Simulation summary

Ca3Ru6Ga2Ge4 (I4/mmm) | r2SCAN | volume per atom 18.1 Å³/atom
Nb4Ir3B2 (Cmmm), no spin | PBE | volume per atom 13.9 Å³/atom
CsRbCr2F6 (P4/m) | r2SCAN | volume per atom 16.0 Å³/atom
As₂Te₃ (P3̄m1, no. 164) | r²SCAN+D4 | volume per atom 28.7 Å³/atom; vs observed: As2Te3 (C2/m): volume 28.47 Å³/atom (diffraction)
PbBr₂ (Fm3̄m, no. 225) | HSEsol | volume per atom 32.1 Å³/atom; vs observed: PbBr2 (Pnma): volume 30.32 Å³/atom (diffraction)
Eu3Bi2Te2S4 (R-3m) | r²SCAN+rVV10 | volume per atom 28.3 Å³/atom
Ce₃Y₄O₁₂ (P1, no. 1) | r2SCAN | volume per atom 14.4 Å³/atom
double perovskite Sr₂YOsO₆ | r2SCAN | volume per atom 13.8 Å³/atom
Cs5SbI2 (P4/mmm) | optB86b-vdW | volume per atom 47.8 Å³/atom
Rb₂I₃Br₃ (P2₁/m, no. 11) | r²SCAN+rVV10 | volume per atom 37.7 Å³/atom
YAsOSe₂ (P2/c, no. 13) | r2SCAN | volume per atom 22.0 Å³/atom
Sr₅La₂Mn₂O₁₀ (I4/mmm, no. 139) | r²SCAN+U | volume per atom 15.7 Å³/atom